Simulation summary

Within EAM (force field), the Ag-Cu-Pt compound AgCu2Pt (P-6m2, No. 187) is found to have a volume of 13.9 Å³/atom.
Within rev-vdW-DF2, L12 Pt3Sn (Pm-3m, No. 221) (biaxially strained by -1% in the (001) plane) is found to have a volume of 16.7 Å³/atom. In experiments on unstrained Pt3Sn (Pm-3m), the volume is 16.00 Å³/atom (diffraction).
Al2B2As3P (Pm, No. 6) was studied in HSE06, where its volume equals 17.2 Å³/atom.
Within r2SCAN+rVV10, Sr2Ir2ZnCd3 (Pm) is found to have a volume of 24.1 Å³/atom.
Within OFR2, WMo5C6 (P-6m2) is found to have a volume of 10.3 Å³/atom.
Within HSE06, Zn2Si (zinc silicide) (Fm-3m, No. 225) is found to have a volume of 17.2 Å³/atom.
ZrTi3S7Se (P3m1) was studied in rVV10, where its volume equals 20.8 Å³/atom.
Rh3Pd3Zn3InGa2 (Cmm2, No. 35) was studied in r2SCAN+SOC, where its volume equals 14.3 Å³/atom.
Within MACE-MPA-0 (machine-learned potential), SrTi2C2 (strontium titanium carbide) (I4/mmm, No. 139) is found to have a volume of 17.2 Å³/atom.
Within r2SCAN, Sc3S4 (scandium sulfide) (C2/m, No. 12) is found to have a volume of 20.2 Å³/atom.
Within PBEsol, MgAl2TiO6 (magnesium aluminum titanium oxide) (R-3, No. 148) is found to have a volume of 10.3 Å³/atom.
Within PET-OMat-S+D3(BJ) (machine-learned potential), SbNS2F6 (C2/m, No. 12) is found to have a volume of 16.8 Å³/atom.
Ba2GeI6 (R-3m, No. 166) was studied in optB88-vdW, where its volume equals 43.9 Å³/atom.
KBiSe2 (potassium bismuth selenide) (R3m, No. 160) (under 4.5 GPa) was studied in r2SCAN, where its volume equals 27.9 Å³/atom. Experimentally, KBiSe2 (R-3m) at ambient pressure has a volume of 30.22 Å³/atom (298 K, diffraction).
Within HSE06, LaZrCo2Si2 (lanthanum zirconium cobalt silicide) (P-3m1, No. 164) is found to have a volume of 17.4 Å³/atom.
Ba2SbZnN (P4/mmm, No. 123) was studied in r2SCAN, where its volume equals 29.0 Å³/atom.
BaMg2InGa (Fmm2) was studied in r2SCAN+SOC, where its volume equals 27.8 Å³/atom.
Within r2SCAN+D3(BJ), ZrTiTe4 (P2/m) (-3% uniaxial strain along [001]) is found to have a volume of 28.3 Å³/atom.
sodium metaborate (I-42d, No. 122) was studied in PBEsol, where its volume equals 8.5 Å³/atom. As measured, NaBO2 (R-3c) has a volume of 11.08 Å³/atom (diffraction).
Within vdW-DF-cx, Ti2PdNiZn2In2 (P-4m2, No. 115) is found to have a volume of 15.7 Å³/atom.
Within PBEsol, K3LuBr6 (potassium lutetium bromide) (C2/m, No. 12) is found to have a volume of 35.8 Å³/atom.
divanadium carbide (P-31m, No. 162) was studied in r2SCAN+SOC, where its volume equals 10.8 Å³/atom. When V2C (Pbcn) is measured, the volume is 10.99 Å³/atom (diffraction).
pyrochlore lutetium titanate (Fd-3m, No. 227) (biaxially strained by +1% in the (001) plane) was studied in r2SCAN, where its volume equals 11.5 Å³/atom.
antifluorite magnesium silicide was studied in PBEsol, where its volume equals 21.1 Å³/atom. As measured, it has a volume of 21.34 Å³/atom (diffraction).
ilmenite-type sodium manganese trichloride (biaxially strained by +3% in the (11-20) plane) was studied in PBEsol, where its volume equals 23.4 Å³/atom. In the lab, unstrained NaMnCl3 (R-3) shows a volume of 23.36 Å³/atom (diffraction).
SrGaP (strontium gallium phosphide) (P4/nmm, No. 129) was studied in r2SCAN, where its volume equals 27.2 Å³/atom.
Within SevenNet-l3i5 (machine-learned potential), ZrTi2N (Cmmm) is found to have a volume of 15.3 Å³/atom.
Within r2SCAN, the Mn-Ni-Al compound Mn2NiAl3 (P4/mmm, No. 123) (remark: doubtful) is found to have a volume of 12.9 Å³/atom.
Within PBEsol, YMoO4 (C2/c) is found to have a volume of 11.9 Å³/atom.
NaS (C2/m) was studied in LDA, where its volume equals 19.7 Å³/atom. Experiment gives NaS (R-3m) a volume of 26.23 Å³/atom (diffraction).
Au2Br3Cl (Pm, No. 6) was studied in r2SCAN+D3(BJ), where its volume equals 28.0 Å³/atom.
Within PBEsol, the Ta-Mo-Co compound TaMoCo6 (P-6m2, No. 187) is found to have a volume of 11.3 Å³/atom.